Computed values

Q: What does DFT (r2SCAN) give for LiPt$_2$Ge (space group I4/mcm)?
A: The net magnetization is 0.00 μB per atom.

Task: estimate the hybrid DFT (HSE06) result for γ-Ca$_2$SiO$_4$ (space group Pnma).
Answer: theoretical minimum direct band gap 6.11 eV

Task: estimate the r2SCAN+rVV10 result for the (001) face of InHf$_2$S$_4$ (space group P2/m).
Answer: specific surface energy 0.18 J m⁻²

Task: estimate the HSEsol result for Mg$_8$Cd$_3$InTe$_{12}$ (space group P1).
Answer: crystallographic density D$_x$ 4.47 g/cm3 and signed distance to the hull of all other phases (positive above) 45 meV/atom

Q: What does r2SCAN+rVV10 give for BaSr$_3$Bi$_2$O (space group I4mm)?
A: The B$_0$ is 38 GPa.

Task: estimate the hybrid DFT (HSE06) result for Si$_4$P$_2$S$_5$ (space group P4$_2$/mcm) (carriers: electrons).
Answer: HSE06 electron effective mass along the lightest direction 2.29 m_0, HSE06 electron effective mass along the heaviest direction 25.25 m_0, assured electron density-of-states effective mass (HSE06) 3.77 m_0, HSE06 Fermi surface complexity factor for electrons 1.2, assured HSE06 conduction-band complexity factor 1.2 and smallest HSE06 direct gap between the first and second conduction bands near the band edge 0.00 eV

Q: What does DFT (r2SCAN) give for W$_2$B (space group P3$_2$21)?
A: The cell volume per atom is 12.3 Å^3/atom.
In the lab, W2B (I4/mcm) shows a volume of 12.26 Å³/atom (diffraction).

Task: estimate the DFT (r2SCAN) result for Ti$_{24}$Ga$_6$Ge$_6$O (space group P$\bar{6}$2m) (spin-unpolarized).
Answer: formation energy -0.61 eV atom⁻¹

Task: estimate the DFT (r2SCAN) result for a neutral vacancy on the nitrogen sublattice in Ba$_2$CdN$_2$ (space group I4/mmm).
Answer: change in net magnetic moment per vacancy 0.00 μ_B

Task: estimate the an optimally tuned hybrid (PBE-based, with a spin-orbit correction) result for Na$_2$MoO$_4$ (space group Fd$\bar{3}$m).
Answer: theoretical smallest vertical gap minus fundamental gap at the optimally tuned hybrid level 0.02 eV

Q: What does DFT (r2SCAN) give for FePtP$_6$ (space group P2/c)?
A: The formation energy is -0.39 eV atom⁻¹.

Q: What does DFT (r2SCAN) give for Al13MgNaTe20 (space group P1, triclinic)?
A: The ion-clamped dielectric constant (r²SCAN) is 6.71.

Q: What does DFT (r2SCAN) give for the (31$\bar{2}$) face of Sc$_2$Ta$_3$C$_5$ (space group C2/m)?
A: The specific surface energy is 1.63 J m⁻².

Task: estimate the r2SCAN+rVV10 result for Pt$_3$SnBi$_2$ (space group P6$_3$/mmc).
Answer: B$_0$ 130 GPa

Task: estimate the PET-OMAD, anharmonic (SCPH), static frequency at 300 K, on a structure that the potential relaxed and DFT didn't result for Sr$_{16}$PdSn$_7$O$_{32}$ (space group P2/m) (temperature: 300).
Answer: static frequency of the lowest Γ-point optical phonon at 300 K from SCPH with a machine-learned potential 9 1/cm

Task: estimate the hybrid DFT (HSE06) result for BiAsSe3 (space group P21/c).
Answer: theoretical VBM–CBM gap 1.13 eV

Q: What does DFT (r2SCAN) give for Cu$_3$Ga (space group P6$_3$/mmc)?
A: The net magnetization is 0.00 μB per atom.

Q: What does the study of a defect (r2SCAN+rVV10, along one configuration coordinate) give for P on S's site in LiCd2Zn2AlS6 (space group P21)?
A: The defect electron-phonon coupling strength (Huang-Rhys S) is 13.1 and the acceptor emission bandwidth at RT is 0.34 eV.

Q: What does hybrid DFT (HSE06) give for X2-Y2SiO5 (space group C2/c) (carriers: electrons)?
A: The HSE06 electron effective mass along the lightest direction is 0.55 m_0, the HSE06 electron effective mass along the heaviest direction is 0.61 m_0, the assured electron density-of-states effective mass (HSE06) is 0.56 m_0, the HSE06 Fermi surface complexity factor for electrons is 1, the assured HSE06 conduction-band complexity factor is 1 and the smallest HSE06 direct gap between the first and second conduction bands near the band edge is 0.44 eV.

Q: What does OFR2 give for Ti$_6$TaZn$_3$Ga$_{18}$ (space group P4mm)?
A: The formation energy is -0.34 eV atom⁻¹.

Q: What does r2SCAN+rVV10 give for InTe (space group R$\bar{3}$m)?
A: The B$_0$ is 23 GPa.
Experiment gives InTe (I4/mcm) a bulk modulus of 28.7 GPa (high-pressure diffraction).

Q: What does DFT (r2SCAN) give for Ca$_2$NiSn$_6$ (space group Fm$\bar{3}$m)?
A: The cell volume per atom is 25.3 Å^3/atom.

Task: estimate the DFT (r2SCAN) result for Sr$_3$LaH$_9$ (space group Pm$\bar{3}$m).
Answer: theoretical minimum direct band gap 0.97 eV

Task: estimate the DFT (r2SCAN) result for CsCl-type CoSi (space group Pm$\bar{3}$m).
Answer: rms group velocity of electrons at the Fermi energy 5.56 10⁵ m/s, a-axis plasma frequency 4.88 eV, b-axis plasma frequency 4.88 eV and ħω_p,c 4.88 eV